DFT results

[r2SCAN+U] Mn₂FeWO₆ (P1, no. 1): formation energy per atom = -2.01 eV per atom
[r2SCAN+rVV10] ZrWMoO₇ (C2/m, no. 12) (remark: the magnetic order is undecided): magnetization M = 0.00 Bohr magnetons per atom
[r2SCAN+rVV10] InSiPS₂ (P2₁/c, no. 14): magnetization M = 0.00 Bohr magnetons per atom
[HSE06] Heusler Fe₂TiSi: calculated energy gap = 1.93 eV; vs expt.: Fe2TiSi (full Heusler L2_1, Fm-3m): band gap = 0.4 eV (film, 300 K, optical absorption)
[r2SCAN+U] α-PbO2-type MnF₂ (111): valence band maximum below the vacuum level = 6.31 eV
[r2SCAN] TiV2Co9 (P-3m1), (20-21) surface: vacuum work function = 4.93 eV
[r2SCAN+rVV10] Ba3(PO4)2 (R-3m): incompressibility = 87 GPa
[r2SCAN+rVV10] Zn₃AlSb₃ (P3, no. 143): mass density = 5.90 g cm⁻³, energy relative to competing phases = 48 meV atom⁻¹, cohesion energy = 2.51 eV per atom, electronic density of states at the Fermi level N(EF) = 0.12 per eV per atom